Computed values

tetragonal LaVO4 / PBEsol / highest Gamma-point phonon wavenumber of the calculated cell: 868.3 cm-1
SbAlPAs [R3m] / HSE06 / density of states within about 0.2 eV of the Fermi energy: 0.342 states/eV per atom
ordered InAs0.8Sb0.2 [I-4m2] / TASK / theoretical lowest direct bandgap: 0.318 eV
Mg3Rh2CuIn3 [P-62m] / PBEsol / theoretical band-gap energy: 0.00 eV
Ti2TaAl5 [Pmm2] / r2SCAN / D_calc: 5.372 g/cm³ / average nearest-neighbor distance: 2.745 Å / unit cell dimension a: 3.900 Å / cell parameter along the b axis: 4.025 Å / lattice parameter c: 8.105 Å / mean distance d_avg of the 12 nearest atoms from the Ta site: 2.831 Å
Sc2Pd2AgAu [Amm2] / PET-MAD-S 1.6 (machine-learned potential) / G_H: 39.90 GPa / Young's modulus (Voigt–Reuss–Hill average): 106.4 GPa / ν (Hill average): 0.333 / aggregate compressional wave velocity V_P: 4.086 km/s / transverse wave speed c_T in a polycrystalline solid: 2.043 km/s / θ_D^el: 262.4 K
ordered Mg0.4Cd0.2Zn0.4O [R-3m], +0.75% [1-100] uniaxial strain / HSE06 / theoretical band-gap energy: 3.14 eV
ordered In0.8Ga0.2As [I-4] / r2SCAN / theoretical band-gap energy: 0.21 eV [lab value: In0.8Ga0.2As (alloy, zinc blende, F-43m): band gap = 0.55 eV (film, 77 K, photoluminescence)]
CuSiP2 [I-42d], lattice parameters set to CuGeP2 values / PBEsol (remark: without LO-TO splitting) / highest phonon wavenumber at q = 0 (without LO–TO splitting): 430 cm-1
FeGe2 [I4/mcm], at 6 GPa / rMGGAC / density of states within about 0.2 eV of the Fermi energy: 0.365 states/eV per atom / spin polarization ratio near the Fermi energy: -8.43 % / largest single-site spin moment (m_max): 1.892 μ_B [lab value: FeGe2 (I4/mcm) at ambient pressure: ordered moment = 1 μB (for Fe, 4.2 K, approximate)]
TaSi5C4Ge2 [P3m1] / HSEsol / volume: 13.3 A^3/atom
SrMgGa3 [I-4m2], lattice parameters set to SrMgAl3 values / SevenNet-0 (machine-learned potential) / minimum optical phonon frequency ω_min at the Γ point (imaginary modes negative): 46.77 cm-1
KSr2O6I [R-3], +0.75% biaxial strain in the (11-20) plane / PBEsol / volume: 15.5 A^3/atom
Sn3HgPb2S6 [P-31m] / r2SCAN / density of states within about 0.4 eV of the Fermi energy: 0.221 states/eV per atom / highest Gamma-point phonon wavenumber of the calculated cell: 218.0 cm-1
Cs3SeO4F [P-43m] / PBEsol / minimum optical phonon frequency ω_min at the Γ point (imaginary modes negative): 18.06 cm-1 / average high-frequency dielectric constant: 2.559 / directionally averaged long-wavelength refractive index: 1.600 / birefringence (n_e − n_o): 0.000
NaBiSn2O6 [R3] / PBEsol / effective mass of electrons: 1.00 m_e